Computed values

According to HSE, a Rh8Co(001) slab (I4/mmm) (thickness t = 3.7 Å) (remark: not the ground state; doubtful: it includes the strain energy of another functional's geometry) has a surface energy σ of 2.05 J/m².

At the HSE level, InBi (P4/nmm) shows a density of states within about 0.4 eV of the Fermi energy of 0.278 states/eV per atom.

At the HSE level, a gallium atom occupying a germanium lattice site in Ti2MoGe2Si4 (C222) (1 out of 8) shows a density of states within about 0.4 eV of the Fermi energy of 0.243 states/eV per atom.

According to optB88-vdW, a neutral aluminum-site vacancy (site 7 of 8) in Al8PAs5Sb2 (Pm) (64 atoms per supercell) (remark: doubtful: the moment doesn't fit the electron count, so bands are partly filled on this k-mesh) has a computed largest energy gap near the Fermi level of 0.929 eV and a computed E_LUMO − E_HOMO of 0.000 eV.

According to GGA-PBEsol, a neutral strontium-on-magnesium antisite defect in Sr6Mg2N (Fm-3m) (36 atoms per supercell) has a density of states within about 0.4 eV of the Fermi energy of 0.969 states/eV per atom.

At the HSEsol level, a neutral tantalum-site vacancy in TaSn2 (I4/mcm) (24 atoms per supercell) shows a density of states within about 0.4 eV of the Fermi energy of 0.476 states/eV per atom.

According to GGA-PBEsol, Sn2Ge2SeTe3 (Cm) has a computed largest energy gap near the Fermi level of 0.236 eV and a computed E_LUMO − E_HOMO of 0.236 eV.

At the SevenNet-l3i5 (machine-learned potential) level, a neutral Al-on-Zr antisite (site 2 of 5) in ScZr12Al3 (P4/mmm) (32-atom cell, from the pure elements) shows a defect formation enthalpy ΔHf of -0.41 eV.

According to optPBE-vdW, Nb substituting for Ru in RuAl2 (Fddd) (1 in 8) (remark: doubtful: it includes the strain energy of another functional's geometry) has an energy of substitution of 2.73 eV.

According to r²SCAN, Be2C (Fm-3m) has an average volume per atom of 6.7 Å^3/atom. Experiment gives it a volume of 6.77 Å³/atom (diffraction).

According to r²SCAN, a Hf4Rh3Zn(100) slab (I4/mmm) (thickness t = 4.6 Å) has a mean nearest-neighbour distance of 2.609 angstrom, a distance between the top and bottom atomic planes of the slab of 2.568 angstrom and a minimum distance between any two atoms of 2.574 angstrom.

According to SG4, Cs2SrSn2Se4 (C2/m) has a conduction-band effective mass of 0.33 mₑ.

At the GGA-PBEsol level, a neutral Ac vacancy in NaAcFeH6 (P3m1) (54-atom cell, from the pure elements) shows a defect formation enthalpy ΔHf of 5.13 eV.

According to r²SCAN+SOC, a cobalt atom occupying a ruthenium lattice site in RuNi3Al4 (Cmmm) (1 out of 4) has a density of states within about 0.4 eV of the Fermi energy of 0.469 states/eV per atom.

According to LDA, the (100) surface of CsLi2Sb (Pmmn) (14.3 Å film) has an ionization potential (IP) of 3.15 eV.

According to r²SCAN+D3(BJ), full-Heusler TiPd2Sn has a formation energy of -0.64 eV/atom.